With r2SCAN meta-GGA, we obtain for Ir2GeSi [#31] a cell volume per atom of 15 Å³/atom.

Calculations on ScPO4·2H2O [#14] with r2SCAN shifted to the HSE06 gap yield a refractive index n for 589 nm light polarised normal to (001) of 1.58, a RI at 589 nm (along b) of 1.60 and a refractive index at 589 nm for light polarized along a of 1.61. Experimentally, ScPO4·2H2O (P21/c) has a refractive index of 1.59 (kolbeckite, at 589 nm).

With r2SCAN meta-GGA, we obtain for Ta5VMo6 [#71] an average Bader volume of Ta of 15.4 Å³, an average Bader volume of V of 11.3 Å³ and an average Bader volume of Mo of 17.8 Å³.

Calculations on KSb2 [#12] with r2SCAN+rVV10 yield an elastic constant C46 of -0.3 GPa.

With r2SCAN+rVV10, we obtain for Pb(SCN)2 [#15] a cell volume per atom of 18 Å³/atom. Experimentally, it has a volume of 18.62 Å³/atom (diffraction).

With r2SCAN meta-GGA, we obtain for Y6PtP2S3 [#12] a n(Y 4d) per atom summed over filled states of 2.0, a n(Pt 5d) per atom summed over filled states of 9.0, a barycentre of the filled part of the Pt 5d band referenced to the Fermi energy of -3.69 eV, a n(P 3p) per atom summed over filled states of 4.0, a barycentre of the filled part of the P 3p band referenced to the Fermi energy of -3.16 eV and a n(S 3p) per atom summed over filled states of 4.7.

Calculations on La2MgIrO6 [#148] with r2SCAN meta-GGA yield a total magnetic moment per atom of 0.1 μB/atom.

Calculations on InGaSn4 [#71] with r2SCAN meta-GGA (remark: elastically unstable) yield an elastic constant C44 of 12.3 GPa, an elastic constant C55 of -1.7 GPa and an elastic constant C66 of 13.8 GPa.